Calculated properties

formula; space group; case; method; remark; result; measured
AuTaBr6; R-3; -; DFT-HSE06; doubtful: it includes the strain energy of another functional's geometry; formation energy -0.76 eV/atom; -
LiCa2AgCl6; R3; under 1 GPa; HSEsol; -; "calculated smallest direct gap 5.171 eV; median energy of the optical transitions 10.66 eV"; -
MnCo5Tl6; Cmmm; +1% biaxial strain in the (001) plane; DFT-HSE06; -; volume 20.4 Å³/atom; -
MoNb2Si3Ge3; C2; -; SevenNet-l3i5 (machine-learned potential); -; "shear modulus (Hill average) 67.92 GPa; Young's modulus (Hill average) 176.1 GPa; Poisson's ratio (Hill average) 0.297; longitudinal speed of sound in a polycrystal 5.776 km/s; transverse speed of sound in a polycrystal 3.106 km/s; elastic Debye temperature 415.8 K"; -
Cd4Pb3S6Se; R3m; -; DFT-r2SCAN; -; formation energy -0.63 eV/atom; -
B19 TiAu; Pmma; at 10 GPa; DFT-PBEsol; doubtful; magnetic moment 0.23 μB/atom; -
ordered ZnTe0.4S0.2Se0.4; P1; P1 configuration, 50% heteroatomic pairs; r2SCANh; -; calculated band gap 2.36 eV; -
C20H10N2; P-1; at 4 GPa; PET-OMat-S+D3(BJ) (machine-learned potential); -; volume 8.4 Å³/atom; C20H10N2 (P-1) at ambient pressure: volume = 10.24 Å³/atom (100 K, diffraction)
ScPt5Sb; P4/mmm; -; DFT-PBEsol; -; "density of states within about 0.2 eV of the Fermi level 0.165 states/eV per atom; shear modulus (Hill average) 77.18 GPa; Young's modulus (Hill average) 205.1 GPa; elastic constant C11 279.9 GPa; elastic constant C12 153.2 GPa; elastic constant C13 166.5 GPa"; -
TiIr2Ga; I4/mmm; -; DFT-r2SCAN; -; "lattice constant a 4.078 Å; lattice constant c 6.883 Å; density 14.57 g/cm³; mean distance to the nearest neighbour 2.668 Å; shortest distance from Ti to its first shell of neighbours 2.668 Å; longest distance from Ti to its first shell of neighbours 2.884 Å"; -
KTaN2; Fd-3m; -; PET-MAD-S 1.6+D3(BJ) (machine-learned potential); -; "longitudinal speed of sound in a polycrystal 5.384 km/s; transverse speed of sound in a polycrystal 2.346 km/s; elastic Debye temperature 283.6 K"; -
ordered Ta2V3Sn0.5Si0.5; P-3m1; -; DFT-r2SCAN; -; density of states within about 0.4 eV of the Fermi level 1.025 states/eV per atom; -
Co2Pt2NiAl5; Amm2; -1.2% uniaxial strain along [010]; PBEsol+DMFT; -; "largest lasting moment of a d shell in the paramagnet 0.321 μB; largest instantaneous moment of a d shell 1.349 μB; mass enhancement of the quasiparticles 1.406"; -
HfSn3SSe7; P3m1; -; DFT (LDA); -; volume 24.1 Å³/atom; -
Hg2CdSTe2; I-4m2; -; DFT-PBEsol; -; formation energy -0.20 eV/atom; -
W2B; I4/mcm; [001] axis strained uniaxially by -1.5%; DFT-HSE06; -; "density of states within about 0.2 eV of the Fermi level 0.441 states/eV per atom; energy relative to the unstrained cell 4.034 meV/atom; uniaxial stress, positive in tension -7.243 GPa"; -